Computed values

Calculations on sodium mercury manganese chloride (Na2HgMnCl6) (R3) (ferromagnetic) with SCAN yield a highest spin moment of any atom of 4.512 μB.

With PBEsol+SOC, we obtain for nickel chromium tin oxide (NiCr2SnO6) (R3) a highest spin moment of any atom of 2.813 μB and a magnitude of the largest atomic orbital magnetic moment of 0.136 μB.

Calculations on Ag2MnSiS4 (I-42m) (spins 120° spiral) with DFT-LDA yield a highest spin moment of any atom of 4.257 μB and an E − E(FM start) of -24.16 meV per Mn atom.

Calculations on C10H22MnN4O16P4 (P-1) (pressure: 7.5 GPa) with SOGGA yield a highest spin moment of any atom of 4.474 μB.

Calculations on rubidium ruthenium oxide (Rb4RuO4) (C2/m) with r²SCAN yield a highest spin moment of any atom of 1.322 μB.

With HSE, we obtain for neptunium disilicide (C2/c) (ε_biax = +4.5% in the (001) plane) (remark: doubtful: the result may have an error that comes from the set-up or the analysis) a highest spin moment of any atom of 3.662 μB.

Experiment gives Ba2MnWO6 (Fm-3m) an ordered moment of 4.5 μB (for Mn, give or take 0.1, at 2 K, by neutron diffraction, on a powder). Calculations on barium manganese tungstate (Fm-3m) (pressure: 10 GPa) with GGA-PBEsol yield a highest spin moment of any atom of 3.587 μB.

With r²SCAN, we obtain for vanadium gallium fluoride (VGaF3) (Pm-3m) (ε_biax = -2% in the (001) plane) a highest spin moment of any atom of 2.336 μB, a strain energy of 7.180 meV atom⁻¹ and an avg. in-plane stress (+ = tension) of -4.318 GPa.

With GGA-PBEsol, we obtain for the Ti-Rh-Co-Pb compound TiRhCoPb (R3m) a highest spin moment of any atom of 1.208 μB.

With LDA+U, we obtain for GaMnNO (Pca21) (remark: not the ground state) a highest spin moment of any atom of 4.031 μB.

With HSE, we obtain for VNi2PO7 (Cm) (moments aligned ↑↑↓) a highest spin moment of any atom of 1.739 μB and a magnetic energy difference E − E(FM start) of 0.135 meV per Ni atom.

With HSE, we obtain for FeCs2BrF6 (I4/mmm) (ferromagnetic (101) planes stacked antiferromagnetically) a highest spin moment of any atom of 4.319 μB.

Calculations on CaCoF6 (R-3m) with LDA+U yield a highest spin moment of any atom of 3.492 μB.

Calculations on oxygen (P42/mnm) (pressure: 8 GPa) with r2SCAN+D4 yield a highest spin moment of any atom of 0.829 μB and a median optical transition energy of 15.40 eV.

When DyCu2Si2 (I4/mmm) is measured, the ordered moment is 8.2 μB (for Dy, neutron powder diffraction). Calculations on dysprosium copper silicide (DyCu2Si2) (I4/mmm) with PBEsol+SOC yield a highest spin moment of any atom of 4.565 μB and a magnitude of the largest atomic orbital magnetic moment of 2.820 μB.

Calculations on the Y-Ti-Co compound Y3TiCo8 (R3m) (pressure: 2.5 GPa) with GGA-PBEsol yield a highest spin moment of any atom of 0.000 μB.

As measured, CsMnSb (P4/nmm) has an ordered moment of 4.31 μB (for Mn, at 10 K, by neutron diffraction). With GGA-PBEsol, we obtain for cesium manganese antimonide (CsMnSb) (P4/nmm) a highest spin moment of any atom of 3.655 μB.

In experiments on unstrained MnGeO3 (R-3), the ordered moment is 4.6 μB (for Mn, 4.2 K, time-of-flight neutron powder diffraction). With GGA-PBEsol, we obtain for ilmenite-type manganese metagermanate (R-3) (ε_biax = -0.5% in the (0001) plane) a highest spin moment of any atom of 4.273 μB, a strain energy of 0.603 meV atom⁻¹ and an avg. in-plane stress (+ = tension) of -1.729 GPa.

Calculations on yttrium cobalt gallium sulfide (Y3CoGaS7) (P63) with GGA-PBEsol yield a highest spin moment of any atom of 0.770 μB.

Calculations on calcium ruthenium iron oxide (Ca3RuFe2O9) (P4/mmm) (keeping the Sr3RuFe2O9 lattice) with HSE yield a highest spin moment of any atom of 3.820 μB.

Calculations on MnTl2SiTe4 (I-42m) with GAM yield a highest spin moment of any atom of 4.407 μB.

With WC, we obtain for C4H14I2CoN2O6 (P21/c) a highest spin moment of any atom of 2.451 μB.

Calculations on FeK2FCl4 (P4/mmm) with DFT-LDA (remark: not the ground state) yield a highest spin moment of any atom of 3.697 μB.

With HSE12s, we obtain for lithium rhodium oxide (Li5RhO4) (C2/m) a highest spin moment of any atom of 1.590 μB.